DFT results

In2Al2PSbAs2 (space group Pm, No. 6) by PET-OMat-S (machine-learned potential) => average volume per atom 27.1 Å³/atom
Zr4CN3 (space group Cmmm, No. 65) by DFT-HSE06 => average volume per atom 12.1 Å³/atom
SrPtGe3 (space group I4mm, No. 107), +1.2% axial strain in the [001] direction by r²SCAN+SOC => theoretical bandgap energy 0.00 eV [measured: unstrained SrPtGe3 (BaNiSn3 type, I4mm): band gap 0 eV (a metal, no gap)]
CuPS3 (space group P42/mnm), +3.6% uniaxial strain along [001] by DFT-r2SCAN => low-frequency dielectric constant 8.7
Sn2Ge9Pb (space group P3m1, No. 156) by HSEsol+SOC => average volume per atom 25.5 Å³/atom
Cd2Zn4S5Se (space group R3m, No. 160) by DFT-PBEsol => mh* (harmonic average over directions) 0.365 m_e
NbRu4Mo (space group P-6m2, No. 187) by PET-OMat-S (machine-learned potential) (remark: without LO-TO splitting) => highest optical phonon frequency at Γ 243 cm-1
Ag2PAsO6 (space group P-1, No. 2) by TASK (remark: doubtful) => mh* (harmonic average over directions) 2.764 m_e
Sc3Ni6ZnIn2 (space group Immm, No. 71) by DFT-PBEsol => theoretical bandgap energy 0.00 eV
TiGaSi (space group Cmcm, No. 63), +1.2% (001) biaxial strain by DFT-r2SCAN => D(E) averaged from about 0.2 eV below to about 0.2 eV above EF 0.490 states/eV per atom, energy relative to the unstrained structure 3.017 meV per atom, mean in-plane stress σ∥ (positive = tensile) 2.547 GPa
GaAl2P3 (space group I-4m2, No. 119), +2% (001) biaxial strain by DFT-PBEsol => average volume per atom 20.7 Å³/atom
MgCd4O5 (space group I-4) by PBEsol+D3(BJ) (remark: doubtful: it includes the strain energy of another functional's geometry) => ΔHf -1.34 eV atom⁻¹
anti-ThCr2Si2-type Er2BiO2 (space group I4/mmm) by DFT-PBEsol => average volume per atom 19.9 Å³/atom
MoB (space group I41/amd) by DFT-PBEsol => D(E) averaged from about 0.2 eV below to about 0.2 eV above EF 0.326 states/eV per atom
TiO2-II (space group Pbcn), -1.5% biaxial strain in the (001) plane by PBEsol+DMFT => theoretical bandgap energy 4.04 eV [measured: TiO2 (Pbcn): band gap 3.18 eV (powder, nanostructure, valence-loss EELS and UV-VIS diffuse reflectance)]
calcium dioxide (CaO2) (space group Cmcm, No. 63), -1.5% (001) biaxial strain by DFT-r2SCAN => average volume per atom 13.7 Å³/atom
Mg2Cd5STe6 (space group R3m), +2.4% biaxial strain in the (0001) plane by PET-MAD-S 1.6 (machine-learned potential) => energy relative to the unstrained structure 7.909 meV per atom, mean in-plane stress σ∥ (positive = tensile) 1.512 GPa
CsRb2Na3P2 (space group R-3m, No. 166), in the unit cell of CsRb2Na3As2 by MACE-MPA-0 (machine-learned potential) (remark: without LO-TO splitting) => highest optical phonon frequency at Γ 280 cm-1
TiAuIn2 (space group P4/mmm, No. 123) by DFT-r2SCAN => min. optical phonon freq. at Γ (imag. as negative) 56.31 cm-1
SrRhSi (space group P4/nmm, No. 129) by DFT-HSE06 => average volume per atom 24.4 Å³/atom
TaW2N3 (space group R32, No. 155) by PET-OMAD-S (machine-learned potential) (remark: without LO-TO splitting) => highest optical phonon frequency at Γ 525 cm-1
Na2ZnSnSTe3 (space group Cm) by r²SCAN+SOC => theoretical smallest valence-to-conduction band gap at the same k-point 0.525 eV
NiCu2 (space group P-3m1, No. 164) by PBEsol+DMFT => maximum PM-phase persistent d-shell moment 0.200 Bohr magnetons, largest instantaneous d-shell moment m_inst 1.000 Bohr magnetons, QP mass enhancement 1.729
Ag3SbTe4 (space group I-42m, No. 121) by DFT-HSE06 (remark: doubtful) => theoretical bandgap energy 0.30 eV